Simulation summary

| Crystal | Symmetry | System | Theory | Remark | Result | lab value |
|---|---|---|---|---|---|---|
| tin disulfide (SnS$_2$) | - | 2D sheet, double layer, interlayer rotation 180°, S at the Sn top site | HSE06+D3(BJ) | - | calculated smallest direct gap 2.532 eV | - |
| BaP$_2$ | P6/mmm, No. 191 | - | DFT-PBE | - | density of states within about 0.4 eV of the Fermi level 0.449 states/eV per atom | - |
| ordered PtGe$_{0.5}$Si$_{0.5}$ | Pmc2$_1$, No. 26 | - | MACE-MPA-0 (machine-learned potential) | - | formation energy -0.57 eV/atom | - |
| CoZnOSe | P3m1, No. 156 | - | DFT-PBEsol | - | net magnetic moment 0.70 μB/atom | - |
| ordered Cd$_{0.25}$Zn$_{0.75}$S$_{0.5}$Te$_{0.5}$ | P3m1, No. 156 | - | DFT (LDA) | - | formation energy -0.49 eV/atom | - |
| HfNbCN | R3m | 2 + 2 superlattice | DFT-PBEsol | - | calculated band gap 0.00 eV | - |
| gallium(II) sulfide (GaS) | - | 2D sheet, 2L, parallel orientation, S eclipsing S | PBE+D3(BJ) | - | ionization energy 6.10 eV | - |
| ordered Hf$_{0.5}$Zr$_{0.5}$NbN$_2$ | Pmm2, No. 25 | superlattice with 1/1 periodicity | DFT-PBE | - | mean distance from Hf to its 6 nearest neighbours 2.270 Å | - |
| MnBi$_2$Te$_4$ | - | 2D sheet, 180°-twisted bilayer, Te-on-Te stacking | PBE+rVV10L+U | - | ionization energy 4.75 eV | - |
| MnCoNi | I4mm, No. 107 | - | DFT-PBEsol | doubtful | density 9.426 g/cm³; mean distance to the nearest neighbour 2.381 Å; lattice constant a 2.419 Å; lattice constant c 10.39 Å; mean distance from Mn to its 12 nearest neighbours 2.413 Å | - |
| BiSbSTe$_2$ | - | 2D sheet | PBE+D3(BJ) | - | calculated smallest direct gap 1.278 eV | - |
| TiMoSi$_2$ | P$\bar{6}$m2, No. 187 | - | DFT-r2SCAN | - | density 5.588 g/cm³; mean distance to the nearest neighbour 2.572 Å; lattice constant a 2.965 Å; lattice constant c 7.804 Å; mean distance from Si to its 12 nearest neighbours 2.781 Å | - |
| NbS2 | - | sheet, two layers, turned 180°, S over Nb | DFT-r2SCAN | - | density of states within about 0.2 eV of the Fermi level 0.625 states/eV per atom | - |
| ZrAsBr | - | 2D sheet | DFT (LDA) | doubtful | electron affinity 3.87 eV | - |
| Ag$_2$InSn | P2/m, No. 10 | superlattice with 3/3 periodicity | PET-OMat-S (machine-learned potential) | - | formation energy 0.02 eV/atom | - |
| ordered Mg$_{0.5}$Zn$_{0.5}$O | P4/mmm, No. 123 | - | DFT (LDA) | - | hole mass (harmonic mean over directions) 0.731 m_e | - |
| HfMoCN | P3m1, No. 156 | superlattice with 3/3 periodicity | optB88-vdW | doubtful: it includes the strain energy of another functional's geometry | formation energy -0.71 eV/atom | - |
| AgCuIn2Se2S2 | P-4 | 2 + 2 superlattice | PET-OMat-S (machine-learned potential) | - | bulk modulus 53 GPa | - |
| indium monoselenide (InSe) | - | 2D sheet, parallel-stacked bilayer, Se on top of In | r2SCAN+rVV10 | - | electron affinity 4.43 eV | - |
| MnCrRhCo | P4/mmm, No. 123 | superlattice with 2/2 periodicity | RPBE | - | density of states within about 0.4 eV of the Fermi level 0.880 states/eV per atom; spin polarisation near the Fermi level 75.18 %; largest spin moment on one atom 3.304 μB | - |
| Rb$_2$SnCdI$_6$ | P4/m, No. 83 | - | PET-OMat-S (machine-learned potential) | - | bulk modulus 17 GPa | - |
| ordered Cd$_{0.5}$Hg$_{0.5}$S$_{0.5}$Se$_{0.5}$ | R3m, No. 160 | - | DFT-HSE06 | - | calculated band gap 0.69 eV | - |
| Cu$_2$TlInSe$_2$S$_2$ | P$\bar{4}$, No. 81 | superlattice with 2/2 periodicity | PET-OMat-S (machine-learned potential) | - | volume 24.1 Å³/atom | - |
| CsCl-type MgAu | - | - | SevenNet-l3i5 (machine-learned potential) | - | volume 18.1 Å³/atom | volume = 17.31 Å³/atom (diffraction) |
| AlGaAsSb | Pm | 1 + 1 superlattice | PET-OMat-S (machine-learned potential) | - | volume 26.9 Å³/atom | - |
| ordered Hf$_{0.5}$Zr$_{0.5}$Se$_{0.5}$Te$_{1.5}$ | P3m1, No. 156 | superlattice with 1/1 periodicity | DFT-r2SCAN | doubtful: it includes the strain energy of another functional's geometry | formation energy -1.13 eV/atom | - |
| La$_2$Bi | I4/mmm, No. 139 | - | DFT-PBEsol | - | density of states within about 0.4 eV of the Fermi level 1.167 states/eV per atom | - |
| Ni$_6$GaGe | P4/mmm, No. 123 | superlattice with 2/2 periodicity | DFT (LDA) | doubtful | density of states within about 0.4 eV of the Fermi level 0.800 states/eV per atom | - |
| VTaO$_4$ | I$\bar{4}$m2, No. 119 | - | PBE+U | - | largest spin moment on one atom 1.865 μB | - |
| WC-type tantalum carbide | - | - | MACE-MPA-0 (machine-learned potential) | - | volume 11.6 Å³/atom | TaC (Fm-3m): volume = 11.04 Å³/atom (diffraction) |
| LiAl$_3$ | I4/mmm, No. 139 | - | PET-MAD-S 1.6 (machine-learned potential) | - | volume 16.0 Å³/atom | - |
| LaYGe4 | P6/mmm | 2 + 2 superlattice | DFT-r2SCAN | - | formation energy -0.63 eV/atom | - |